orthorhombic vanadium molybdenum germanide (VMo₃Ge₈) in Immm, orthorhombic by PBEsol -> atomic volume 14.7 Å³ per atom
monoclinic zirconium tantalum carbide (Zr₅Ta₃C₄) in Cm, monoclinic by MS-PBEl -> atomic volume 15.8 Å³ per atom
tetragonal lanthanum cobalt germanide (LaCoGe₃) in I4mm, tetragonal by PBEsol -> atomic volume 18.1 Å³ per atom; vs measured: volume = 18.67 Å³/atom (diffraction)
rhombohedral intermetallic Co₂Ag₂Cu in R3m, rhombohedral by EAM (force field) -> atomic volume 13.9 Å³ per atom
hexagonal PbBa₂Br₃I₃ in P6̄2m, hexagonal by PET-OMat-S+D3(BJ) (machine-learned potential) -> atomic volume 35.0 Å³ per atom
orthorhombic La₃GeS₂ in Immm, orthorhombic by PBEsol -> atomic volume 26.2 Å³ per atom
orthorhombic intermetallic Ni₅AgAu₂In₁₆ in I222, orthorhombic by SevenNet-l3i5 (machine-learned potential) -> atomic volume 20.4 Å³ per atom
L12 VNi3 in Pm-3m by SevenNet-l3i5 (machine-learned potential) -> atomic volume 11.2 Å³ per atom; vs measured: VNi3 (I4/mmm): volume = 11.14 Å³/atom (diffraction)
monoclinic Al₃Zn₆Au₂AgLa₁₂ in C2, monoclinic by PET-OMAD-S (machine-learned potential) (remark: doubtful: this method may have relaxed the cell to another structure than the given one) -> atomic volume 25.4 Å³ per atom
cubic intermetallic V₆CoRh in Pm3̄, cubic by PBEsol -> atomic volume 12.6 Å³ per atom
orthorhombic gold indium antimonide (Au₃In₂Sb) in Cmcm, orthorhombic by r2SCAN -> atomic volume 22.8 Å³ per atom
BaSrSnS4 in P21/m by r2SCAN -> atomic volume 28.8 Å³ per atom